Computed values

MgGa2Se4 (magnesium gallium selenide) [Pnnm] by r2SCAN+rVV10 -> V/N 25.1 Å^3/atom
Mo3Fe3SiP2 [P-62m] by r2SCAN meta-GGA -> V/N 12.5 Å^3/atom
Fe3CoB4 [Pmm2] by r2SCAN meta-GGA -> V/N 7.9 Å^3/atom
Al8Cr7Se20 [R3m] by r2SCAN+rVV10 -> V/N 22.6 Å^3/atom
Ca2ZnAl2GeSi2 [P3m1] by r2SCAN meta-GGA -> V/N 21.4 Å^3/atom
GdGa18B5N24 [P1] by r2SCAN meta-GGA -> V/N 10.8 Å^3/atom
Li3AlO2 [P-3m1] by r2SCAN meta-GGA -> V/N 11.5 Å^3/atom
AgPd3S4 [P2/m] by r2SCAN meta-GGA -> V/N 18.3 Å^3/atom
Ba2NiSn3 [P-62m] by r2SCAN meta-GGA -> V/N 33.8 Å^3/atom
Cu2TiO3 [Pccm] by r2SCAN meta-GGA -> V/N 14.7 Å^3/atom
Na4Mo3Te5 [P21/c] by r2SCAN meta-GGA -> V/N 27.0 Å^3/atom
DyGeSe3 [R-3] by HSE06+D3 -> V/N 25.7 Å^3/atom
Co2Pt5B2 [P-3m1] by DFT-LDA -> V/N 12.3 Å^3/atom
Ba6HfO8 [Fm-3m] by r2SCAN meta-GGA -> V/N 20.8 Å^3/atom
InGaTe3 [Cc] by r2SCAN+rVV10 -> V/N 33.7 Å^3/atom
Ag3Al2Si2O9 [I41/amd] by r2SCAN meta-GGA -> V/N 17.6 Å^3/atom
HgZn3O4 [P21] by r2SCAN+rVV10 -> V/N 12.8 Å^3/atom
Sr3SnO [R-3m] by r2SCAN+rVV10 -> V/N 27.3 Å^3/atom
CeCmO4 [P4/mmm] by r2SCAN meta-GGA -> V/N 13.2 Å^3/atom
BaMg3Al2Ge2O10Cl2 [C2] by r2SCAN meta-GGA -> V/N 13.4 Å^3/atom
MgCd2Te3 [Cc] by r2SCAN+rVV10 -> V/N 34.2 Å^3/atom
Sc6UN8 [Fm-3m] by r2SCAN meta-GGA -> V/N 12.7 Å^3/atom
La3GaTe6 [Cmc21] by r2SCAN meta-GGA -> V/N 36.5 Å^3/atom
NaGdO2 [R-3m] by r2SCAN meta-GGA -> V/N 14.3 Å^3/atom; vs observed: NaGdO2 (I41/amd): volume 14.28 Å³/atom (diffraction)
MgZr3CN3 [Pm-3m] by r2SCAN meta-GGA -> V/N 12.0 Å^3/atom
NaMg15Hf15CrB64 [P6/mmm] by r2SCAN meta-GGA -> V/N 9.8 Å^3/atom
V4C2H [P-3m1] by r2SCAN meta-GGA -> V/N 9.5 Å^3/atom
BeAl35C26As [Cm] by r2SCAN meta-GGA -> V/N 11.6 Å^3/atom
CsLuO2 [P63/mmc] by r2SCAN meta-GGA -> V/N 17.7 Å^3/atom
Ag16Al16GeSe23S8 [P2] by r2SCANh -> V/N 23.6 Å^3/atom
Cs2In2Sb3 [C2/m] by r2SCAN+rVV10 -> V/N 41.5 Å^3/atom
Nb3TeS3 [P63/m] by r2SCAN+rVV10 -> V/N 22.1 Å^3/atom